DFT results

crystal  symmetry  experiment  method  remark  result
CuNi₂Mg  I4/mmm, no. 139  -  r²SCAN  -  permittivity at 633 nm (ε1) -6.3; permittivity at 633 nm (ε2) 16
CaZrIr2Al  I-4m2  -  r²SCAN  -  mean interband ε2 from 800 to 2500 nm 26
Cu₂Si  P6̄2m, no. 189  -  r²SCAN  -  resistivity times mean free path along worst axis 16.8 ×10⁻¹⁶ Ω m²
MoW₃  Immm, no. 71  -  r²SCAN  -  unscreened plasma energy of free electrons 7.49 eV; lowest plasmon 10.52 eV; sunlight absorbed by an opaque piece 37 %; daylight through a 10 nm film 16 %; width of hyperbolic range 0.00 eV; mean interband ε2 from 800 to 2500 nm 21
Pd₃SrBaP₃  Immm, no. 71  -  r²SCAN  -  resistivity times mean free path along worst axis 70.2 ×10⁻¹⁶ Ω m²
Ca6Si2NF  Fm-3m  -  r²SCAN shifted to the HSE06 gap  -  refractive index at long wavelengths 3.54; electronic permittivity 12.6; refractive index at 589 nm 3.41; onset of direct absorption at 1 per μm 0.67 eV; calculated onset above band gap 0.00 eV; onset of direct absorption at 10 per μm 1.25 eV
Al₂Pd₄TiHf  P6̄m2, no. 187  -  r²SCAN  -  colour CIELAB (L*) 76; colour CIELAB (a*) 4; colour CIELAB (b*) 5; colour CIELAB (C*) 6
CoFe₂  I4/mmm, no. 139  -  r²SCAN  metallic, and in good metals electrons carry most of the heat  bulk over shear modulus 1.86; longitudinal sound speed 6.40 km/s; transverse sound speed 3.58 km/s; mean sound speed 3.99 km/s; Debye temperature 526 K; minimum lattice thermal conductivity 1.5 W/(m K)
ZnMgSc  P6₃/mmc, no. 194  -  r²SCAN  -  quadrupole coupling size (Mg) 0.285 MHz; highest NQR line (Mg) 0.086 MHz; field gradient Vzz (Zn) -0.34 ×10²¹ V/m²; field gradient's asymmetry (Zn) 0.00; quadrupole coupling size (Zn) 1.00 MHz; highest NQR line (Zn) 0.300 MHz
Zn₂EuP₂  P3̄m1, no. 164  saturation moment per atom 1.4 μB (trigonal anti-La2O3 (CaAl2Si2) type, single crystal, in a saturating field, magnetisation versus field)  r²SCAN  -  net magnetic moment 1.40 μB per atom
CdAsBr  P2₁/m, no. 11  -  r²SCAN+rVV10  -  mean Bader basin volume (Cd) 22.5 Å³; mean Bader basin volume (As) 26.9 Å³; mean Bader basin volume (Br) 36.6 Å³
Ir₆Ta₇  R3̄m, no. 166  -  r²SCAN  metallic, and in good metals electrons carry most of the heat  bulk over shear modulus 2.10; longitudinal sound speed 4.97 km/s; transverse sound speed 2.68 km/s; mean sound speed 2.99 km/s; Debye temperature 351 K; minimum lattice thermal conductivity 0.89 W/(m K)
LiTlPbI4  P21/m  -  r²SCAN+rVV10  -  field gradient Vzz (Li) -0.014 ×10²¹ V/m²; field gradient's asymmetry (Li) 0.16; quadrupole coupling size (Li) 0.013 MHz; highest NQR line (Li) 0.007 MHz; field gradient Vzz (Tl) -8.26 ×10²¹ V/m²; field gradient's asymmetry (Tl) 0.97
PON  Cc, no. 9  -  r²SCAN  -  hole mass (at 24° from the normal to the ab plane) 1.2 m_e; hole mass (along b) 3.6 m_e; hole mass (at 4° from [10−1]) 11 m_e
A-site-ordered perovskite V₄Cu₃AgO₁₂  -  -  r²SCAN  -  colour CIELAB (L*) 62; colour CIELAB (a*) 2; colour CIELAB (b*) 4; colour CIELAB (C*) 4
HgZnSe₄C₄N₄  I4̄, no. 82  -  r²SCAN  -  hole mass (in the ab plane) 9.3 m_e; hole mass (along c) 2.4 m_e
TiZrSbP  P3̄m1, no. 164  -  r²SCAN  -  interband ε2 (3 eV) 19; interband ε2 (5 eV) 8.0
PtSiSb  P2₁/c, no. 14  -  r²SCAN shifted to the HSE06 gap  -  calculated onset above band gap 0.46 eV; onset of direct absorption at 10 per μm 1.13 eV; direct absorption at 589 nm 39 per μm; efficiency of an ideal solar cell 0.5 μm thick by direct absorption 5.5 %
delafossite CuLaO₂  -  -  r²SCAN  -  electron density of states mass 1.9 m_e; effective density of conduction states at 300 K 6.6e+19 per cm³; distance to the next conduction band 1.56 eV; hole mass 3.5 m_e; hole density of states mass 15 m_e; effective density of valence states at 300 K 1.5e+21 per cm³
Hf₂MgSc  P4mm, no. 99  -  r²SCAN  -  field gradient Vzz (Sc) 0.19 ×10²¹ V/m²; field gradient's asymmetry (Sc) 0.00; quadrupole coupling size (Sc) 1.02 MHz; highest NQR line (Sc) 0.219 MHz; field gradient Vzz (Mg) -0.61 ×10²¹ V/m²; field gradient's asymmetry (Mg) 0.00
Cu₅Pt₆Zr  Cmmm, no. 65  -  r²SCAN  -  interband ε2 (3 eV) 16; interband ε2 (5 eV) 7.2
Zn₂MoHf₃  Cmmm, no. 65  -  r²SCAN  -  volume 18.1 Å³ per atom
In₉Ni₁₃  C2/m, no. 12  -  r²SCAN  -  nearest neighbours (Ni–In) 2.51 Å; nearest neighbours (Ni–Ni) 2.60 Å
Y₆Sr₂RaO₁₂  P6̄, no. 174  -  r²SCAN  -  mean electron effective mass 0.60 electron masses
K3SrMn2Cl9  P-3m1  -  r²SCAN+U+rVV10  -  electron mass (in the ab plane) 1.1 m_e; electron mass (along c) 1.0 m_e
SnBa₃I₂  C2/m, no. 12  -  r²SCAN+rVV10  -  energy above hull 0.0 meV/atom; cohesive energy 3.63 eV/atom; density 4.74 g/cm³; formation energy with spin-orbit coupling -1.445 eV/atom
AuRuLa₂  P2/m, no. 10  -  r²SCAN  -  resistivity times mean free path along worst axis 22.6 ×10⁻¹⁶ Ω m²
Li2UPd5  I4/mmm  -  r²SCAN  -  states at the Fermi level per eV per atom of its element (U 6d) 0.49; states at the Fermi level per eV per atom of its element (U 5f) 0.48; states at the Fermi level per eV per atom of its element (Pd 4d) 0.13
Sr2MgAu4Al3  P-4m2  -  r²SCAN  -  bulk modulus 75 GPa
Ba₂CsBr₅  P2₁/c, no. 14  -  r²SCAN+rVV10  -  elastic constant (C44) 9.1 GPa; elastic constant (C55) 11.0 GPa; elastic constant (C66) 13.3 GPa; elastic constant (C15) -0.2 GPa; elastic constant (C25) 0.0 GPa; elastic constant (C35) 0.0 GPa
PuAgLi₂Cl₈  P1̄, no. 2  -  r²SCAN+U  -  band centre from the valence band top (filled shells, Cl 3p) -2.09 eV
La₂CaBa₃Te₆  C2/m, no. 12  -  r²SCAN+rVV10  -  field gradient Vzz (Ca) 0.11 ×10²¹ V/m²; field gradient's asymmetry (Ca) 0.11; quadrupole coupling size (Ca) 0.111 MHz; highest NQR line (Ca) 0.024 MHz; field gradient Vzz (La) 1.21 ×10²¹ V/m²; field gradient's asymmetry (La) 0.03